Calculated properties

crystal & space group & case & lab value & theory & remark & result \\
\hline
orthorhombic ordered Sc$_{0.25}$Ga$_{0.25}$Al$_{0.5}$N & Cmc2$_{1}$, No. 36 & - & - & HSE06 & - & enthalpy of formation -1.3 eV per atom \\
L21 MgNi$_{2}$Sb & - & - & - & r²SCAN & - & enthalpy of formation -0.2 eV per atom \\
half-Heusler PtSnZr & - & - & - & vdW-DF3-opt2 & - & mean atomic volume 22 Å3/atom \\
orthorhombic CdCs$_{2}$Se$_{2}$ & Ibam, No. 72 & - & - & r2SCAN+rVV10 & - & volumetric mass density 4.70 g/cm^3; E$_{hull}$ (compound itself excluded from the hull) -39 meV per atom; E$_{coh}$ per atom 2.88 eV per atom \\
triclinic Cd$_{7}$P$_{16}$Sn & P1, No. 1 & - & - & r2SCANh & - & mean atomic volume 23 Å3/atom \\
rhombohedral Pd$_{2}$Ru$_{5}$(0001) surface & R$\bar{3}$m, No. 166 & - & - & r²SCAN & - & WF 5.0 eV \\
orthorhombic Ba$_{3}$S$_{7}$Zr$_{2}$ & Cmcm, No. 63 & - & - & r2SCAN+rVV10 & - & enthalpy of formation -2.1 eV per atom \\
KCuZrS3 & Cmcm & - & - & r²SCAN & - & mean atomic volume 22 Å3/atom \\
rhombohedral AlLu$_{3}$O$_{6}$ & R$\bar{3}$, No. 148 & - & - & HSE06 & - & computed minimum direct energy gap 6.31 eV; computed band gap including spin-orbit coupling 6.11 eV \\
Ba3Mo2O6N2 & R-3m & - & - & DD-r2SCANH with spin-orbit coupling & - & computed bandgap energy 5.4 eV \\
TlSe-type InS$_{2}$Tl & I4/mcm, No. 140 & - & - & r²SCAN & - & volumetric mass density 6.09 g/cm^3; E$_{coh}$ per atom 3.28 eV per atom \\
Fe2SiN3 & Cmc21 & (110) surface & - & r²SCAN & - & E$_{surf}$ 1.7 J/m^2 \\
TiFeSn & F-43m & - & - & r²SCAN & - & computed bandgap energy 0.0 eV \\
tetragonal CrNbO$_{4}$ & I4$_{1}$md, No. 109 & - & CrNbO4 (alloy, P42/mnm): bulk modulus = 180 GPa & r2SCAN+U & - & bulk modulus B 223 GPa \\
CsHf2ZrTiN5 & R3m & - & - & r2SCAN+rVV10 & - & bulk modulus B 177 GPa \\
WSi2N4 & R3m & C on N's site & - & a hydrogen-like model (on r2SCAN+rVV10's band mass) & a hydrogen-like estimate & deepest defect energy level (above the VBM or below the CBM, whichever is closer) 0.17 eV; dopant acceptor ionisation energy from the valence-band edge 0.17 eV \\
Ti16Os16Ir16Ga15Ge & I-42m & - & - & r²SCAN & - & magnetic moment per atom 0.0 μB/atom \\
tetragonal AuInPd$_{2}$ & I4/mmm, No. 139 & - & - & r²SCAN & - & bulk modulus B 154 GPa \\
triclinic ordered Sb$_{2}$Se$_{2.625}$S$_{0.375}$(1$\bar{1}$1) surface & P$\bar{1}$, No. 2 & - & - & r2SCAN+rVV10 & - & E$_{surf}$ 0.3 J/m^2 \\
hexagonal La$_{4}$O & P6$_{3}$mc, No. 186 & without spin polarization & - & r²SCAN & - & enthalpy of formation -1.2 eV per atom \\
K2Ni4CuSn3 & I4/mmm & - & - & r2SCAN+rVV10 & - & mean atomic volume 23 Å3/atom \\
orthorhombic GeHf(211) surface & Pnma, No. 62 & - & - & r²SCAN & - & WF 3.9 eV \\
Ca2ZrO3 & P63/mmc & - & - & r2SCANh & - & computed bandgap energy 1.2 eV \\
hexagonal Au$_{2}$In$_{3}$NiTl$_{3}$ & P$\bar{6}$2m, No. 189 & - & - & PBEsol & - & bulk modulus B 67 GPa \\
orthorhombic BaGe$_{3}$Mg$_{5}$ & Pnma, No. 62 & - & - & r²SCAN & - & mean atomic volume 23 Å3/atom \\
tetragonal BaP$_{4}$Re$_{10}$Ta$_{36}$ & P4/mmm, No. 123 & - & - & r2SCAN+rVV10 & - & volumetric mass density 15.99 g/cm^3; E$_{hull}$ (compound itself excluded from the hull) 60 meV per atom; E$_{coh}$ per atom 8.18 eV per atom; total DOS at the Fermi energy 0.51 per eV per atom \\
Ta4Bi2P3 & P63/mmc & (0001) surface & - & r2SCAN+D4 & - & WF 3.9 eV \\
tetragonal Ba$_{7}$BiCu$_{4}$Ir$_{4}$O$_{24}$ & P$\bar{4}$, No. 81 & - & - & r2SCAN+U & - & enthalpy of formation -1.8 eV per atom \\
cubic Ag$_{6}$CaO$_{8}$ & Fm$\bar{3}$m, No. 225 & - & - & r²SCAN & - & rigidity modulus 23 GPa; modulus of elasticity in tension 65 GPa \\
triclinic BiO$_{4}$Sb & P$\bar{1}$, No. 2 & - & - & r²SCAN & - & computed bandgap energy 2.7 eV \\
orthorhombic O$_{4}$PtTi & Cmmm, No. 65 & - & - & r²SCAN & - & computed bandgap energy 0.1 eV \\
Pd17Se14 & Cmmm & - & - & PBEsol & - & enthalpy of formation -0.3 eV per atom \\